Formula, Space group, Functional, Volume [Å³ per atom], lab value
orthorhombic magnesium silicon arsenide, No. 21, r²SCAN, 23, -
tetragonal AgAsGa2S2, No. 115, HSE06, 22, -
monoclinic AgAl2O4Pt, No. 10, r²SCAN, 11, -
rhombohedral NiO8Pd3, No. 166, r2SCANh, 12, -
tetragonal F2Sr2Zn, No. 139, r²SCAN, 23, -
KNbTe2, P63/mmc, r²SCAN, 28, -
K2SeS4, C2/c, r²SCAN, 30, -
tetragonal O3RaTl, No. 140, r²SCAN, 16, -
tetragonal Be2Se3Zn, No. 119, r2SCAN+rVV10, 19, -
TaSbO5, Cc, HSE06, 12, -
cubic Hf3LiN4, No. 217, r²SCAN, 11, -
calcite-type chromium borate, -, r2SCAN+U, 9, volume 8.59 Å³/atom (diffraction)
hexagonal Al3BeMg2, No. 194, r²SCAN, 17, -
triclinic O11TeTi4, No. 2, HSE06, 12, -
orthorhombic CaNa4Pd, No. 63, r²SCAN, 33, -
tetragonal HgIn2Te4, No. 111, r2SCAN+rVV10, 35, HgIn2Te4 (I-4): volume 33.81 Å³/atom (diffraction)
karrooite (magnesium dititanate), No. 63, r²SCAN, 11, volume 11.37 Å³/atom (diffraction)
orthorhombic Hf4O27Ta6Zr2, No. 38, HSE06, 14, -
rhombohedral Fe4Ge2TiV, No. 166, r²SCAN, 12, -
triclinic N5O2Sc7, No. 2, r²SCAN, 11, -
monoclinic S4Sn3, No. 12, r2SCAN+rVV10, 24, -
tetragonal Ba6In2KO6, No. 139, PBEsol, 23, -
Mg2InSbTe2, P63mc, r2SCAN+rVV10, 34, -
Cs2KSbF6, I4/m, rev-vdW-DF2, 21, -
pyrite-type PdS2, Pa-3, r²SCAN, 17, PdS2 (Pbca): volume 18.99 Å³/atom (diffraction)
Be2Si3CN4, P-4m2, HSE06, 9, -
rhombohedral AlAs3GaNaSn, No. 160, r²SCAN, 25, -
Ba3LaSb3, R3c, r2SCAN+rVV10, 39, -
tetragonal O16Sc11Ti, No. 139, r²SCAN, 11, -
cubic GeIn3O6, No. 206, r2SCAN+rVV10, 12, -